When the (11-20) surface plane of CuZnTe2 in No. 156 (6.2 Å thick) is calculated with HSE06, the calculated energy gap is 0.00 eV.
We ran r2SCAN on the (010) surface plane of Ag2GeSSe2 in No. 36 (10.7 Å thick) and found that its calculated energy gap is 1.06 eV.
We ran HSE06 on the (001) surface plane of pyrite-type SiN2 (11.1 Å thick) and found that its calculated energy gap is 4.82 eV.
When the (100) surface plane of Ba3Sr in No. 12 (15.3 Å thick) is calculated with r2SCAN+D3(BJ)+SOC, the calculated energy gap is 0.00 eV.
When the (110) surface plane of BaPo in No. 225 (7.5 Å thick) is calculated with r2SCAN+D4+SOC, the calculated energy gap is 0.63 eV.
We ran PBEsol on BaCa3O4 in No. 221 and found that its calculated energy gap is 2.11 eV.
When BaRh2Zn2 in I4/mmm is calculated with PBEsol, the calculated energy gap is 0.00 eV.
We ran HSE06 on Al5Ga3P2Sb6 in Pm and found that its calculated energy gap is 0.36 eV.
When a (100) film of BaZnTiSe4 (slab thickness of about 12 Å, indexed in the ordered cell, Se atoms nearest the surface replaced with Te) is calculated with TM, the calculated energy gap is 1.50 eV.
We ran HSEsol on the (11-20) surface of Ti2VC in P63/mmc (7.3 Å film) and found that its calculated energy gap is 0.00 eV.
When MgHf4N5 in No. 87 is calculated with HSE12s, the calculated energy gap is 0.00 eV.
We ran r2SCAN+D3(BJ) on La4Ti2Zn2BiAs3O4 in No. 42 and found that its calculated energy gap is 0.00 eV.
We ran HSE06 on the (100) surface plane of AgMnO2 in No. 12 (10.7 Å thick) (remark: not the ground state) and found that its calculated energy gap is 2.08 eV. In experiments on bulk AgMnO2 (C2/m), the band gap is 1.43 eV (powder, indirect optical transition).
When a sheet of Zr3TiS8 in No. 166 (1L) is calculated with GW (G0W0@r2SCAN), the calculated energy gap is 2.21 eV.
When the (001) surface plane of Sc3GeS2 in No. 71 (22.3 Å thick) is calculated with PBEsol, the calculated energy gap is 0.00 eV.
When K2PdF3Br in Amm2 is calculated with PBEsol, the calculated energy gap is 1.05 eV.
When Pt2AgSe3 in P-3m1 is calculated with HSE06, the calculated energy gap is 0.69 eV.
We ran mBEEF on the (110) surface plane of LaY2Cu in No. 123 (9.9 Å thick) and found that its calculated energy gap is 0.00 eV.
When K2NaGaH6 in No. 225 is calculated with SG4, the calculated energy gap is 0.82 eV.
When Ta5Pt in Cmmm is calculated with rMS-RPBEl, the calculated energy gap is 0.00 eV.
We ran r2SCAN+D4 on the (100) surface plane of MgCdS2 in No. 115 (14.2 Å thick) and found that its calculated energy gap is 2.58 eV.
We ran PBEsol on the (110) surface plane of GeTe2 in No. 122 (8.3 Å thick) and found that its calculated energy gap is 0.16 eV. Measurements on GeTe2 (phase not stated) find an optical gap of 0.82 eV (film, annealed at 100 °C, partly crystallised, Tauc plot).
When the (100) surface of Ta2PtPd4 in C2/m (4.4 Å film) is calculated with HSE06, the calculated energy gap is 0.00 eV.
We ran HSE03 on a (110) film of Hf3RhCu2 (thickness ≈ 9 Å, indexed as {110} in the underlying cubic cell) and found that its calculated energy gap is 0.00 eV.
When the (100) surface plane of SrRhCoSi2 in No. 119 (6.0 Å thick) is calculated with LDA (VWN), the calculated energy gap is 0.00 eV.
We ran optB86b-vdW on the (101) surface plane of TiBi2 in No. 140 (6.7 Å thick) and found that its calculated energy gap is 0.00 eV.
When a (11-20) film of SrAl (about 9 Å thick, with In for the outermost Al) is calculated with optB88-vdW, the calculated energy gap is 0.00 eV.
We ran BEEF-vdW on the (11-20) surface plane of SrCa2Mg2Ga2 in No. 166 (4.8 Å thick) and found that its calculated energy gap is 0.00 eV.
When a sheet of NbPtS2Se2 in No. 6 (3 layers thick) is calculated with rVV10, the calculated energy gap is 0.00 eV.
We ran PBEsol on Ag2HgI4 in No. 121 and found that its calculated energy gap is 1.05 eV. Experimentally, Ag2HgI4 (I-4) has a band gap of 2.45 eV (nanostructure, diffuse reflectance).
When a (100) film of AuCu2In4 (slab thickness of about 11 Å, indexed in the ordered cell, In atoms nearest the surface replaced with Sn) is calculated with LDA, the calculated energy gap is 0.00 eV.
We ran WC on the (010) surface plane of SrLaCuSe3 in No. 11 (10.3 Å thick) and found that its calculated energy gap is 1.08 eV.